At the GFN1-xTB (tight binding) level, B$_{4}$PAs$_{2}$Sb (R3m) ((11$\bar{2}$0) plane strained biaxially by -0.5%) shows a mean atomic volume of 13.5 Å3/atom.

At the HSE06 level, orthorhombic TiCaO$_{3}$ shows a mean atomic volume of 11.1 Å3/atom. In the lab, TiCaO3 (Pnma) shows a volume of 11.18 Å³/atom (298 K, diffraction).

At the HSE06 level, antiperovskite AlGd$_{3}$C ((001) plane strained biaxially by -2.4%) shows a mean atomic volume of 23.4 Å3/atom.

At the mBEEF level, Ga$_{3}$NPSb (P3m1) (under an applied pressure of 2 GPa) shows a mean atomic volume of 19.3 Å3/atom.

At the PBEsol level, AlCoIrHf (F$\bar{4}$3m) shows a mean atomic volume of 14.5 Å3/atom.

According to HSE06, ZnCu$_{2}$GeS$_{2}$Te$_{2}$ (Fmm2) (under an applied pressure of 4 GPa) has a mean atomic volume of 21.6 Å3/atom.

At the PBEsol level, TiTaNb2 (Pmmm) shows a mean atomic volume of 17.2 Å3/atom.

At the EAM (force field) level, AlCu$_{2}$W (P4mm) shows a mean atomic volume of 14.6 Å3/atom.

At the PBEsol level, PtIr$_{3}$ (R$\bar{3}$m) shows a mean atomic volume of 14.3 Å3/atom.

According to HSE06, AuNiTi$_{2}$ (P4mm) has a mean atomic volume of 15.0 Å3/atom.

According to AM05, PbFe$_{6}$Si (P4/mmm) has a mean atomic volume of 12.1 Å3/atom.

According to rVV10, Tl$_{2}$H$_{2}$TeSe (P$\bar{1}$) (remark: doubtful: it relaxed to a cell whose proportions differ from the given one's by over 8%) has a mean atomic volume of 28.3 Å3/atom.

According to SevenNet-0 (machine-learned potential), PbZrSr$_{2}$O$_{6}$ (P2$_{1}$/c) has a mean atomic volume of 14.8 Å3/atom.

According to r2SCAN, Ga4Al4NAs7 (R3m) has a mean atomic volume of 21.3 Å3/atom.

At the HSE12s+SOC level, Bi$_{3}$GaIn$_{2}$ (Cm) shows a mean atomic volume of 29.1 Å3/atom.

At the r2SCAN level, PtRuMoW (Pmmm) shows a mean atomic volume of 14.9 Å3/atom.

At the HSE06 level, L12 PbPt$_{3}$ shows a mean atomic volume of 17.0 Å3/atom. When PbPt3 (Pm-3m) is measured, the volume is 16.71 Å³/atom (diffraction).

According to WC, ZnLa$_{2}$Mg (Fm$\bar{3}$m) has a mean atomic volume of 27.3 Å3/atom.

At the PBEsol level, Rh3Ru (Pm-3m) shows a mean atomic volume of 13.5 Å3/atom.

According to rev-vdW-DF2, NbZrCGe (P-6m2) has a mean atomic volume of 15.3 Å3/atom.

According to r2SCAN, beta-Ga$_{2}$O$_{3}$ (C2/m) ((001) plane strained biaxially by -1%) has a mean atomic volume of 10.4 Å3/atom. Experiment gives unstrained Ga2O3 (C2/m) a volume of 10.44 Å³/atom (273 K, diffraction).

At the PBEsol level, Al4P3Sb (R3m) shows a mean atomic volume of 22.4 Å3/atom.

At the SCAN+rVV10 level, Li$_{3}$PSe$_{4}$ (P$\bar{4}$3m) shows a mean atomic volume of 29.8 Å3/atom.

According to r2SCAN+SOC, RuZr$_{2}$Si$_{2}$ (Immm) (-1% [001] uniaxial strain) has a mean atomic volume of 16.6 Å3/atom.

According to r2SCAN+D4, Ca2BiSbO6 (R3) has a mean atomic volume of 14.1 Å3/atom.

According to PET-MAD-S 1.6 (machine-learned potential), As1 Cl1 Hg3 I2 (Pm, No. 6) has a mean atomic volume of 33.4 Å3/atom.

According to PBEsol, Zr$_{2}$C (P$\bar{3}$1m) has a mean atomic volume of 16.5 Å3/atom.

At the PET-OMat-S (machine-learned potential) level, Al$_{6}$Ga$_{2}$GdLa (Amm2) shows a mean atomic volume of 20.4 Å3/atom.

At the PBEsol level, GaAuYMg (F$\bar{4}$3m) (-1% [110] uniaxial strain) shows a mean atomic volume of 19.8 Å3/atom.

According to HSE06, HfCo2Ga (Fm-3m) (remark: doubtful) has a mean atomic volume of 14.7 Å3/atom.

According to r2SCAN, RuMoHf$_{2}$ (P4/mmm) has a mean atomic volume of 17.4 Å3/atom.

According to r2SCAN, KB$_{3}$S$_{5}$ (P1) (+1.2% [010] uniaxial strain) has a mean atomic volume of 21.0 Å3/atom.